{"formula": "LiGaSSe", "sg": "P3m1", "xc": "PBE0", "calculated band gap [eV]": 2.38}
{"formula": "LiCrPBr", "sg": "P3m1", "case": "(11-20) surface, 5.3 Å film", "xc": "HSEsol", "calculated band gap [eV]": 1.24}
{"formula": "Ge2Se3S", "sg": "P1", "xc": "DFT-HSE06", "calculated band gap [eV]": 2.58}
{"formula": "1T-TiSe2", "sg": "P-3m1", "case": "nanosheet, 2-layer stack", "xc": "DFT-PBE", "calculated band gap [eV]": 0.00, "observed": "TiSe2 (single layer, (1x1) normal phase, P-3m1): band gap 0.1 eV (monolayer, film, 300 K, ARPES)"}
{"formula": "KTiPBr", "sg": "R3m", "case": "(11-20) surface, 3.8 Å film", "xc": "DFT-PBEsol", "calculated band gap [eV]": 0.26}
{"formula": "CoPd3", "sg": "Pm-3m", "xc": "r2SCAN+rVV10", "calculated band gap [eV]": 0.00}
{"formula": "Li3PS4(100)", "sg": "I-42m", "case": "film thickness 13.9 Å", "xc": "r2SCAN+rVV10", "calculated band gap [eV]": 2.48}
{"formula": "HfMoN2O2(110)", "sg": "C2/m", "case": "film thickness 3.7 Å", "xc": "HSE06@PBE", "remark": "doubtful: the cells may differ in a second way, such as a distortion that only some of them made, so their differences needn't come from the stated change", "calculated band gap [eV]": 2.85}
{"formula": "WSeTe", "sg": "P-3m1", "case": "sheet, 2 layers", "xc": "HSE06@PBE", "calculated band gap [eV]": 1.23}
{"formula": "YOI", "sg": "P4/nmm", "xc": "HSE06@PBE", "calculated band gap [eV]": 4.55}
{"formula": "InScO3", "sg": "C2/m", "xc": "GLLB-SC", "calculated band gap [eV]": 5.50}
{"formula": "cubic CsPbBr3", "sg": "Pm-3m", "xc": "DFT-HSE06", "calculated band gap [eV]": 2.09}
{"formula": "hcp La(0001)", "sg": "P63/mmc", "case": "film thickness 6.0 Å", "xc": "rev-vdW-DF2", "calculated band gap [eV]": 0.00, "observed": "bulk La (fcc, Fm-3m): band gap 0 eV (a metal, no gap)"}
{"formula": "Ga2AlInO6", "sg": "Cm", "xc": "HSE06@PBE", "calculated band gap [eV]": 4.08}
{"formula": "Cd2ZnS3", "sg": "C2", "xc": "DFT-PBEsol", "calculated band gap [eV]": 1.25}
{"formula": "ordered Mg0.75Zn0.25O", "sg": "P3m1", "xc": "WC", "calculated band gap [eV]": 2.12}
{"formula": "InAsSb2Se2Te4", "sg": "Imm2", "xc": "DFT-PBE", "calculated band gap [eV]": 0.00}
{"formula": "SiGe5", "sg": "I-4m2", "xc": "HSE06@PBE", "calculated band gap [eV]": 0.92}
{"formula": "wurtzite SiGe", "sg": "P63mc", "case": "(10-10) surface, 13.6 Å film, hydrogen-capped", "xc": "SCAN", "calculated band gap [eV]": 0.93, "observed": "Si0.5Ge0.5 (alloy, amorphous): optical gap 1.43 eV (film, hydrogenated a-Si,Ge:H, about 50 at.% Ge, magnetron sputtered, Tauc plot)"}
{"formula": "AlSb", "sg": "F-43m", "case": "(110) surface, 6.5 Å film", "xc": "RPBE", "calculated band gap [eV]": 0.00, "observed": "bulk AlSb (F-43m): band gap 1.65 eV (indirect)"}
{"formula": "MgTe", "case": "film with its surfaces parallel to the (001) planes, approximately 12 Å thick", "xc": "HSE06@PBE", "calculated band gap [eV]": 1.35}
{"formula": "anticotunnite Na2S(001)", "case": "film thickness 4.2 Å", "xc": "HSE06@PBE", "calculated band gap [eV]": 2.48}
{"formula": "Ti4PdPt3SnSi3", "sg": "R3m", "xc": "DFT-r2SCAN", "calculated band gap [eV]": 1.01}
{"formula": "ordered In0.5Ga0.5P(100)", "sg": "Pmn21", "case": "film thickness 6.0 Å", "xc": "HSE06@PBE", "calculated band gap [eV]": 1.17, "observed": "bulk In0.5Ga0.5P (alloy, F-43m): band gap 1.98 eV"}
{"formula": "AgAl3", "sg": "P2/c", "case": "(010) surface, 11.5 Å film", "xc": "DFT (LDA)", "calculated band gap [eV]": 0.00}
{"formula": "B4 ZnO", "xc": "r2SCANh+D4", "calculated band gap [eV]": 2.06, "observed": "band gap 3.37 eV (wurtzite)"}
{"formula": "LiBeBO3(010)", "sg": "P-1", "case": "film thickness 11.9 Å", "xc": "HSE06@PBE", "calculated band gap [eV]": 6.31}
{"formula": "rock-salt PbTe", "sg": "Fm-3m", "case": "(001) surface, 6.4 Å film", "xc": "HSEsol", "calculated band gap [eV]": 1.63, "observed": "bulk PbTe (cubic, Fm-3m): band gap 0.29 eV (300 K)"}
{"formula": "HfZrSeS3", "case": "nanosheet", "xc": "DFT-HSE06", "calculated band gap [eV]": 1.66}
{"formula": "Ga3AlPAs3", "sg": "Cm", "case": "(010) surface, 7.9 Å film", "xc": "DFT-r2SCAN", "calculated band gap [eV]": 1.40}
{"formula": "cuprite-type Ag2O(111)", "sg": "Pn-3m", "case": "film thickness 5.4 Å", "xc": "vdW-DF-C09", "calculated band gap [eV]": 0.78, "observed": "bulk Ag2O (Pn-3m): band gap 1.4 eV"}
{"formula": "K2NaAlAs2", "sg": "Ibam", "case": "(010) surface, 7.6 Å film", "xc": "DFT (LDA)", "calculated band gap [eV]": 0.66}